{"compound": "Ba2SiO4", "space_group": "P21/m, monoclinic", "measured": "Ba2SiO4 (Pnma): volume 15.84 Å³/atom (diffraction)", "method": "r²SCAN", "volume per atom [Å³ per atom]": 17.7}
{"compound": "ScS", "space_group": "P63/mmc, hexagonal", "method": "PBEsol", "DOS near E_F (about ±0.4 eV) [states/eV per atom]": 0.391}
{"compound": "ordered HfSe1.25Te0.75", "space_group": "P3m1, trigonal", "system": "P on the Se site (P_Se) (site 3 of 5), 1 in 15", "method": "r2SCAN+D3(BJ)", "a [angstrom]": 3.807, "lattice parameter c [angstrom]": 25.75, "⟨d_NN⟩ (dopant site, 3-fold coordination) [angstrom]": 2.503, "ΔV/V (per-atom volumes) [%]": -0.805}
{"compound": "Ag5MgCa", "space_group": "I-4m2, tetragonal", "method": "PET-OMat-S (machine-learned potential)", "remark": "without LO-TO splitting", "highest Γ-point phonon frequency [cm⁻¹]": 265}
{"compound": "CsKZnSn", "space_group": "Amm2", "method": "HSE12", "theoretical largest spacing between adjacent energy levels near the Fermi level [eV]": 0.929, "theoretical E_LUMO − E_HOMO [eV]": 0.929}
{"compound": "ScHg2RbTe4", "space_group": "I222, orthorhombic", "method": "vdW-DF2", "theoretical electronic band gap [eV]": 0.74}
{"compound": "Pt2NiAg", "space_group": "P4/mmm", "method": "MACE-MPA-0 (machine-learned potential)", "stiffness matrix element C44 [GPa]": 64.93, "ν (Hill average)": 0.345, "polycrystalline longitudinal sound velocity [km/s]": 3.981, "polycrystalline transverse sound velocity [km/s]": 1.937, "Debye temperature from elastic constants [K]": 263.1}
{"compound": "Cs2HfCl5I", "space_group": "I4mm", "method": "r²SCAN", "remark": "doubtful", "CBM effective mass [m_0]": 1.87}
{"compound": "PuTe2", "space_group": "P4/nmm, tetragonal", "system": "neutral vacancy on the Te sublattice (V_Te) (5-fold site), 24-atom cell", "method": "PBEsol", "DOS near E_F (about ±0.4 eV) [states/eV per atom]": 2.325, "spin polarisation near the Fermi level [%]": 94.21, "net magnetic moment of the simulation cell (spin only) [μB]": 42.37, "maximum local spin moment [μB]": 5.098}
{"compound": "RuIr3O8", "space_group": "R-3", "system": "neutral O vacancy (next to 2 Ir and 1 Ru), 24-atom cell", "method": "r²SCAN", "remark": "doubtful: the average over energy may be far from the value at the Fermi level itself, and can even change the other way", "DOS near E_F (about ±0.4 eV) [states/eV per atom]": 0.608}
{"compound": "BiBa4Se2", "space_group": "I41/amd, tetragonal", "system": "Y on the Ba site (Y_Ba), 1 in 16", "method": "PBEsol", "DOS near E_F (about ±0.4 eV) [states/eV per atom]": 0.692}
{"compound": "Z phase (CrNbN)", "system": "(110)-oriented surface, 6.4 Å film", "method": "r²SCAN", "DOS near E_F (about ±0.2 eV) [states/eV per atom]": 0.510}
{"compound": "HfTiZr2Ni2Si6", "space_group": "Cm", "method": "PBEsol", "volume per atom [Å³ per atom]": 15.3}
{"compound": "Ge5Si2C9", "space_group": "Pm", "system": "Li substituting for Si (next to 1 C), 12.5% Li", "method": "PBEsol", "a [angstrom]": 5.975, "unit cell dimension b [angstrom]": 2.794, "lattice parameter c [angstrom]": 11.07, "⟨d_NN⟩ at the dopant site [angstrom]": 1.974, "ΔV/V (per-atom volumes) [%]": -0.224}
{"compound": "L21 InAg2Er", "method": "r²SCAN", "remark": "doubtful", "average v_F [10⁵ m/s]": 1.890}
{"compound": "Ca2RhGeSn", "space_group": "C2/m, monoclinic", "system": "(010)-oriented surface, 8.8 Å film", "method": "r²SCAN", "work function Φ [eV]": 3.36}
{"compound": "Zn2Sc", "space_group": "P6/mmm, hexagonal", "method": "LDA", "DOS near E_F (about ±0.2 eV) [states/eV per atom]": 0.736, "average v_F [10⁵ m/s]": 4.554}
{"compound": "W2Fe3Si", "space_group": "P63/mmc", "system": "(10-10) surface, 12.2 Å film", "method": "PBEsol", "DOS near E_F (about ±0.2 eV) [states/eV per atom]": 1.225, "spin polarisation near the Fermi level [%]": -27.48, "maximum local spin moment [μB]": 2.318}
{"compound": "SnPb2S3", "space_group": "Immm, orthorhombic", "system": "(100)-oriented surface, 4.1 Å film", "method": "HSE06", "theoretical minimum direct band gap [eV]": 2.382}
{"compound": "ordered NbAs0.125P0.875", "space_group": "P1, triclinic", "method": "r²SCAN", "a [angstrom]": 4.744, "unit cell dimension b [angstrom]": 6.221, "lattice parameter c [angstrom]": 9.486}
{"compound": "Ni6AlTe2", "space_group": "Cm", "system": "neutral Te vacancy (8-fold site), 36-atom cell, from the pure elements", "method": "r2SCAN+rVV10", "remark": "doubtful: it includes the strain energy of another functional's geometry", "ΔE_f [eV]": 2.72}
{"compound": "NiRuW2", "space_group": "P4/mmm, tetragonal", "system": "Pd on the Ni site (Pd_Ni), 1 in 8", "method": "r²SCAN", "ΔE_sub [eV]": 0.19}
{"compound": "Sn3PtIr2La3", "space_group": "P-62m, hexagonal", "system": "(10-10)-oriented surface, 6.5 Å film", "method": "v2-sregTM", "DOS near E_F (about ±0.2 eV) [states/eV per atom]": 0.645}
{"compound": "Al4CuRu3", "space_group": "Pmmm, orthorhombic", "method": "r²SCAN", "DOS near E_F (about ±0.4 eV) [states/eV per atom]": 0.276}
{"compound": "Mn3ZnC2", "space_group": "P63/mmc", "system": "Ni substituting for Mn (3-fold site), 1 in 24", "method": "r²SCAN", "ΔE_sub [eV]": 0.74}
{"compound": "Hf2MnRh", "space_group": "Fm-3m", "system": "(110) surface, 9.0 Å film", "method": "HSE06", "DOS near E_F (about ±0.2 eV) [states/eV per atom]": 0.359, "spin polarisation near the Fermi level [%]": -28.97, "maximum local spin moment [μB]": 3.934}
{"compound": "Nb5W4Al", "space_group": "P4/mmm", "method": "PET-MAD-S 1.6 (machine-learned potential)", "volume per atom [Å³ per atom]": 17.0}
{"compound": "Mo2TiWSe8", "space_group": "Imm2, orthorhombic", "system": "neutral vacancy on the Se sublattice (V_Se) (site 4 of 4), 24-atom cell", "method": "r²SCAN", "DOS near E_F (about ±0.4 eV) [states/eV per atom]": 0.198}
{"compound": "Cd3PbSe2Te2", "space_group": "Cm, monoclinic", "system": "Sb on the Te site (Sb_Te) (next to 4 Cd), 1 in 8", "method": "PBEsol", "ΔE_sub [eV]": 1.32}
{"compound": "Ba6Ni5O15", "space_group": "R32", "system": "Pt substituting for Ni (site 2 of 3), 1 in 5", "method": "AM05", "remark": "doubtful: it includes the strain energy of another functional's geometry", "ΔE_sub [eV]": 0.36}
{"compound": "CrSb3S8", "space_group": "R-3m, rhombohedral", "method": "mBEEF", "remark": "doubtful: it includes the strain energy of another functional's geometry", "formation energy [eV/atom]": -0.30}
{"compound": "PtCs2H4", "space_group": "P42/mnm, tetragonal", "system": "(100)-oriented surface, 6.1 Å film", "method": "HSE12s", "remark": "doubtful: it includes the strain energy of another functional's geometry", "γ_surf [J m⁻²]": 0.16}